Computed values

Al2Ga5P3Sb4 (R3m), under biaxial strain of -3% in the (0001) plane by r2SCAN => lattice constant a 4.018 angstrom, unit cell dimension c 72.07 angstrom, density 4.858 g/cm^3, nearest-neighbor distance averaged over all atoms 2.453 angstrom, smallest first-neighbour distance of gallium 2.360 angstrom, d_max from Ga to its first coordination shell 2.648 angstrom
ZnO (P42/mnm) by r2SCAN => lattice constant a 5.528 angstrom, unit cell dimension c 3.252 angstrom, density 5.439 g/cm^3, nearest-neighbor distance averaged over all atoms 1.943 angstrom, smallest first-neighbour distance of zinc 1.943 angstrom, d_max from Zn to its first coordination shell 2.012 angstrom; vs measured: ZnO (phase not stated): density = 5606 kg/m³, or 5.606 g/cm³ (hexagonal)
α-oxygen (C2/m), pressure: 4.5 GPa by rVV10 => lattice constant a 3.760 angstrom, unit-cell edge length b 4.752 angstrom, unit cell dimension c 3.026 angstrom, density 2.113 g/cm^3; vs measured: O2 (α, C2/m) at ambient pressure: density = 1538 kg/m³
TiZr4ScSi4 (P4/m) by r2SCAN => lattice constant a 6.973 angstrom, unit cell dimension c 3.752 angstrom, density 5.188 g/cm^3, nearest-neighbor distance averaged over all atoms 2.630 angstrom
InAg5 (R32) by r2SCAN => lattice constant a 5.069 angstrom, unit cell dimension c 14.52 angstrom, density 10.09 g/cm^3, nearest-neighbor distance averaged over all atoms 2.924 angstrom
CoMoVTi (F-43m) by r2SCAN => lattice constant a 5.997 angstrom, density 7.811 g/cm^3, nearest-neighbor distance averaged over all atoms 2.597 angstrom
Lu2ZrN3 (P-3m1) by r2SCAN => lattice constant a 3.299 angstrom, unit cell dimension c 8.120 angstrom, density 10.48 g/cm^3, nearest-neighbor distance averaged over all atoms 2.322 angstrom, average distance from Zr to its 6 nearest neighbors 2.303 angstrom
Ga2Ti6C (P4/mmm) by r2SCAN => lattice constant a 4.127 angstrom, unit cell dimension c 7.979 angstrom, density 5.359 g/cm^3, nearest-neighbor distance averaged over all atoms 2.413 angstrom, smallest first-neighbour distance of carbon 2.064 angstrom, d_max from C to its first coordination shell 2.113 angstrom
MgNaAs (P4/nmm) by r2SCAN => lattice constant a 4.386 angstrom, unit cell dimension c 7.100 angstrom, density 2.972 g/cm^3, nearest-neighbor distance averaged over all atoms 2.773 angstrom; vs measured: a = 4.422 Å
ScPdCuSn (F-43m) by r2SCAN => lattice constant a 6.464 angstrom, density 8.203 g/cm^3, nearest-neighbor distance averaged over all atoms 2.799 angstrom
SbRh3 (Pm-3m) by r2SCAN => lattice constant a 3.926 angstrom, density 11.81 g/cm^3, nearest-neighbor distance averaged over all atoms 2.776 angstrom, smallest first-neighbour distance of antimony 2.776 angstrom, d_max from Sb to its first coordination shell 2.776 angstrom
ZnMgO2 (P4/nmm) by r2SCAN => lattice constant a 2.999 angstrom, unit cell dimension c 8.475 angstrom, density 5.303 g/cm^3, nearest-neighbor distance averaged over all atoms 2.101 angstrom, smallest first-neighbour distance of oxygen 2.094 angstrom, d_max from O to its first coordination shell 2.145 angstrom
CaPdNiP2 (I-4m2) by r2SCAN => lattice constant a 4.024 angstrom, unit cell dimension c 9.531 angstrom, density 5.749 g/cm^3, nearest-neighbor distance averaged over all atoms 2.453 angstrom
Sn4Ga2Pt2SrBa (Amm2) by r2SCAN => lattice constant a 6.733 angstrom, unit-cell edge length b 6.704 angstrom, unit cell dimension c 10.95 angstrom, density 8.261 g/cm^3, nearest-neighbor distance averaged over all atoms 2.754 angstrom
GaPdCoTi (I-4m2), pressure: 4 GPa by r2SCAN => lattice constant a 3.865 angstrom, unit cell dimension c 7.045 angstrom, density 8.930 g/cm^3, nearest-neighbor distance averaged over all atoms 2.615 angstrom, mean Pd-site bond distance (CN = 12) 2.654 angstrom
SnGeSi6 (Pm) by r2SCAN => lattice constant a 6.524 angstrom, unit-cell edge length b 3.943 angstrom, unit cell dimension c 6.851 angstrom, density 3.390 g/cm^3, nearest-neighbor distance averaged over all atoms 2.385 angstrom, β (conventional cell) 90.02 deg
Ga2S2Te (I41md) by r2SCAN => lattice constant a 7.139 angstrom, unit cell dimension c 10.23 angstrom, density 4.220 g/cm^3, nearest-neighbor distance averaged over all atoms 2.350 angstrom, smallest first-neighbour distance of tellurium 2.561 angstrom, d_max from Te to its first coordination shell 2.561 angstrom
Ta2NbIr (P4/mmm) by r2SCAN => lattice constant a 4.513 angstrom, unit cell dimension c 3.301 angstrom, density 15.98 g/cm^3, nearest-neighbor distance averaged over all atoms 2.796 angstrom
Mn2ScSi2 (I4/mmm) by PBEsol => lattice constant a 3.727 angstrom, unit cell dimension c 10.16 angstrom, density 4.964 g/cm^3, nearest-neighbor distance averaged over all atoms 2.426 angstrom
α-iron disilicide, +1% uniaxial deformation along [001] by r2SCAN => lattice constant a 2.674 angstrom, unit cell dimension c 5.159 angstrom, density 5.044 g/cm^3, nearest-neighbor distance averaged over all atoms 2.353 angstrom, smallest first-neighbour distance of iron 2.353 angstrom, d_max from Fe to its first coordination shell 2.353 angstrom; vs measured: unstrained FeSi2 (tetragonal, P4/mmm): density = 4.74 g/cm³ (298 K); unstrained FeSi2 (α, P4/mmm): a = 2.695 Å
AgLiAu6 (Cmmm), -0.75% uniaxial deformation along [010] by r2SCAN => lattice constant a 5.742 angstrom, unit-cell edge length b 8.200 angstrom, unit cell dimension c 5.771 angstrom, density 15.85 g/cm^3, nearest-neighbor distance averaged over all atoms 2.853 angstrom, smallest first-neighbour distance of silver 2.871 angstrom
Mo2V5 (I4/mmm), pressure: 5 GPa by r2SCAN => lattice constant a 3.015 angstrom, unit cell dimension c 20.88 angstrom, density 7.818 g/cm^3, nearest-neighbor distance averaged over all atoms 2.594 angstrom, smallest first-neighbour distance of molybdenum 2.607 angstrom, d_max from Mo to its first coordination shell 2.624 angstrom
Pt2ZrSSe5 (P3m1), +1.5% uniaxial deformation along [0001] by r²SCAN+D3(BJ) => lattice constant a 3.702 angstrom, unit cell dimension c 16.79 angstrom, density 7.568 g/cm^3, nearest-neighbor distance averaged over all atoms 2.546 angstrom, smallest first-neighbour distance of sulfur 2.435 angstrom, d_max from S to its first coordination shell 2.435 angstrom
Y2La3Mg (P4/mmm), -0.75% uniaxial deformation along [110] by PBEsol => lattice constant a 3.628 angstrom, unit cell dimension c 14.51 angstrom, density 5.380 g/cm^3, nearest-neighbor distance averaged over all atoms 3.485 angstrom, smallest first-neighbour distance of magnesium 3.411 angstrom, d_max from Mg to its first coordination shell 3.628 angstrom
GaAl3Sb3As (Pmm2) by HSE06 => lattice constant a 4.280 angstrom, unit-cell edge length b 8.562 angstrom, unit cell dimension c 6.029 angstrom, density 4.442 g/cm^3, nearest-neighbor distance averaged over all atoms 2.572 angstrom, smallest first-neighbour distance of arsenic 2.482 angstrom
Mn2Sr2OTe2F2 (I4/mmm), -1.5% uniaxial deformation along [110] by HSE06 => lattice constant a 4.203 angstrom, unit cell dimension c 20.70 angstrom, density 5.397 g/cm^3, nearest-neighbor distance averaged over all atoms 2.478 angstrom, smallest first-neighbour distance of oxygen 2.102 angstrom, d_max from O to its first coordination shell 2.102 angstrom
PdTi4 (I4/mmm) by r2SCAN => lattice constant a 3.093 angstrom, unit cell dimension c 17.21 angstrom, density 6.010 g/cm^3, nearest-neighbor distance averaged over all atoms 2.754 angstrom
BiOsBa2O6 (R-3) by HSE06 (remark: not the ground state) => lattice constant a 6.024 angstrom, unit cell dimension c 14.57 angstrom, density 8.374 g/cm^3, nearest-neighbor distance averaged over all atoms 2.157 angstrom, smallest first-neighbour distance of barium 2.755 angstrom, d_max from Ba to its first coordination shell 3.038 angstrom
NiPtSi (P3m1), +2.4% uniaxial deformation along [1-100] by r2SCAN => lattice constant a 3.917 angstrom, unit cell dimension c 6.203 angstrom, density 11.54 g/cm^3, nearest-neighbor distance averaged over all atoms 2.317 angstrom, smallest first-neighbour distance of platinum 2.381 angstrom, d_max from Pt to its first coordination shell 2.837 angstrom
ZnSeF (C2), under biaxial strain of +2.4% in the (001) plane by HSE06 => lattice constant a 8.697 angstrom, unit-cell edge length b 6.716 angstrom, unit cell dimension c 6.063 angstrom, density 3.814 g/cm^3, nearest-neighbor distance averaged over all atoms 2.084 angstrom, smallest first-neighbour distance of fluorine 1.928 angstrom
NbW3CN3 (Amm2) by r2SCAN => lattice constant a 2.848 angstrom, unit-cell edge length b 5.805 angstrom, unit cell dimension c 10.06 angstrom, density 13.94 g/cm^3, nearest-neighbor distance averaged over all atoms 2.185 angstrom
CuAs3O8 (C2/m) by r2SCAN => lattice constant a 8.058 angstrom, density 4.374 g/cm^3, β (conventional cell) 98.71 deg